Calculated properties

## ZrTiSi4 (Amm2, No. 38), substitutional Sc on the Zr site, 20% Sc doping
PBEsol results
density of states within about 0.4 eV of the Fermi energy: 0.267 states/eV per atom

## ZrTiN2 (P4/mmm, No. 123), neutral vacancy on the N sublattice (next to 2 Ti and 4 Zr), 32-atom simulation cell
PBE results
density of states within about 0.4 eV of the Fermi energy: 0.411 states/eV per atom

## CuAlSiSe4 (C2, No. 5), substitutional Ag on the Cu site, 1-in-6 replacement
r²SCAN results
remark: doubtful
density of states within about 0.4 eV of the Fermi energy: 0.247 states/eV per atom

## YAuSn (P6_3mc, No. 186), neutral Y-on-Au antisite defect, 36-atom simulation cell
r²SCAN results
density of states within about 0.4 eV of the Fermi energy: 0.282 states/eV per atom

## Nb4AsP3 (Cm, No. 8), substitutional Sn on the P site (site 2 of 3), +1% (001) epitaxial strain ({101} in tetragonal indexing), dopant fraction 1/9
r²SCAN results
density of states within about 0.4 eV of the Fermi energy: 0.300 states/eV per atom

## Si3C (P3m1, No. 156), neutral vacancy on the Si sublattice (site 8 of 9), 36-atom simulation cell
r²SCAN results
density of states within about 0.4 eV of the Fermi energy: 0.147 states/eV per atom

## rhombohedral elemental bismuth
LDA results
remark: doubtful
density of states within about 0.4 eV of the Fermi energy: 0.204 states/eV per atom

## PtPdSi (I-4m2, No. 119), substitutional Au on the Pt site, doped at 1 in 8, biaxially strained by +3% in the (001) plane
PBEsol results
density of states within about 0.4 eV of the Fermi energy: 0.379 states/eV per atom

## Al3FeCo2Ni2 (I4mm)
PBE results
density of states within about 0.4 eV of the Fermi energy: 0.561 states/eV per atom
spin polarization near the Fermi level: -20.02 %
max. atomic spin moment ms: 2.760 μB

## tr6-calcium disilicide
LDA results
density of states within about 0.4 eV of the Fermi energy: 0.193 states/eV per atom

## TiVSi2 (Pmm2, No. 25)
LDA results
density of states within about 0.4 eV of the Fermi energy: 0.640 states/eV per atom

## Ni3Cu3Sn2 (P-6m2, No. 187), substitutional Ag on the Cu site, 16.7% Ag doping
PBEsol results
density of states within about 0.4 eV of the Fermi energy: 0.536 states/eV per atom

## Sr2TiRuO6 (P4/mmm), neutral O vacancy (next to 2 Ti), 30-atom cell
PBE results
density of states within about 0.4 eV of the Fermi energy: 0.325 states/eV per atom

## Co2HfSi2 (I4/mmm)
PBEsol results
density of states within about 0.4 eV of the Fermi energy: 0.547 states/eV per atom

## vanadium(II) selenide (P6_3/mmc, No. 194), (11-20) face, d_slab = 5.5 Å
PBEsol results
remark: not the ground state
density of states within about 0.4 eV of the Fermi energy: 0.695 states/eV per atom
spin polarization near the Fermi level: 16.68 %
max. atomic spin moment ms: 1.535 μB

## Ti2MoCN2 (P-6m2), O substituting for N, 1 in 8
PBEsol results
density of states within about 0.4 eV of the Fermi energy: 0.587 states/eV per atom

## Ta4NbN5 (P-6m2, No. 187)
r²SCAN results
density of states within about 0.4 eV of the Fermi energy: 0.049 states/eV per atom

## TaWTe2S2, sheet
LDA results
density of states within about 0.4 eV of the Fermi energy: 0.531 states/eV per atom

## Hf2Nb2Mo2C5 (Cm, No. 8), substitutional W on the Mo site (site 2 of 2), 16.7% W doping
PBEsol results
density of states within about 0.4 eV of the Fermi energy: 0.346 states/eV per atom

## Pd6ZnHg (P-6m2, No. 187), neutral Zn-on-Pd antisite defect (site 2 of 2), 24-atom simulation cell
PBEsol results
remark: doubtful
density of states within about 0.4 eV of the Fermi energy: 0.705 states/eV per atom

## LaRu2Si2 (I4/mmm, No. 139)
LDA results
density of states within about 0.4 eV of the Fermi energy: 0.483 states/eV per atom

## rock-salt ZrC (Fm-3m)
PBEsol results
density of states within about 0.4 eV of the Fermi energy: 0.159 states/eV per atom
shear modulus (VRH average): 170.8 GPa
Young's modulus (Voigt–Reuss–Hill average): 413.4 GPa
C11: 497.5 GPa
C12: 107.4 GPa
C44: 156.3 GPa
expt.: shear modulus 173 GPa (face-centred cubic), Young's modulus 407 GPa (cubic, polycrystal, 293 K), C11 472 GPa (single crystal, 298 K, carbon-deficient, ZrC0.89 to ZrC0.94), C12 100 GPa (roughly, at room temperature, from phonon dispersion curves), C44 159.3 GPa (cubic, single crystal, 298 K)

## ZrCuSiAs (P4/nmm, No. 129), substitutional Ge on the Si site, +2% biaxial strain in the (001) plane (indexed on the ordered cell), 12.5% Ge doping
PBE results
density of states within about 0.4 eV of the Fermi energy: 0.187 states/eV per atom

## WZrSb2Cl2 (P-6m2, No. 187), substitutional Se on the Cl site, 12.5% Se doping
rev-vdW-DF2 results
remark: doubtful: the cells may differ in a second way, such as a distortion that only some of them made, so their differences needn't come from the stated change
density of states within about 0.4 eV of the Fermi energy: 0.464 states/eV per atom

## ullmannite (nickel antimonide sulfide), substitutional Pb on the Sb site, 25% Pb doping
r²SCAN results
density of states within about 0.4 eV of the Fermi energy: 0.454 states/eV per atom

## rock-salt titanium(IV) carbide, substitutional N on the C site, 1-in-16 replacement
LDA results
density of states within about 0.4 eV of the Fermi energy: 0.176 states/eV per atom

## Pb3C2Ge (P3m1, No. 156)
PBE+D3(BJ) results
density of states within about 0.4 eV of the Fermi energy: 0.249 states/eV per atom

## Ge5Si3C4 (Pm, No. 6), neutral vacancy on the C sublattice (site 4 of 4), 24-atom simulation cell
GFN1-xTB (tight binding) results
density of states within about 0.4 eV of the Fermi energy: 0.191 states/eV per atom

## CaMn2Sb2 (P-3m1, No. 164), neutral Ca-on-Sb antisite defect, biaxially strained by -2.4% in the (0001) plane (ordered-cell indices), supercell of 30 atoms
LDA results
remark: doubtful
density of states within about 0.4 eV of the Fermi energy: 0.621 states/eV per atom
spin polarization near the Fermi level: 4.28 %

## Au3AgIn (P3m1, No. 156), substitutional Cd on the In site, 1-in-6 replacement
PBE results
density of states within about 0.4 eV of the Fermi energy: 0.373 states/eV per atom

## iron triantimonide (Im-3, No. 204)
r²SCAN results
density of states within about 0.4 eV of the Fermi energy: 0.469 states/eV per atom
spin polarization near the Fermi level: -81.79 %
max. atomic spin moment ms: 1.185 μB

## CuZnO2 (P3m1, No. 156)
r²SCAN+D3(BJ) results
density of states within about 0.4 eV of the Fermi energy: 0.681 states/eV per atom